DFT results

Within DFT (LDA), tetragonal HgBa2CuO4 [P4/mmm] (+1.5% equibiaxial strain in (001)) is found to have a mean atomic volume of 17.3 Å^3/atom. rhombohedral MnSe [R-3m] was studied in DFT-PBEsol, where its mean atomic volume equals 18.6 Å^3/atom. When MnSe (P63mc) is measured, the volume is 24.70 Å³/atom (diffraction).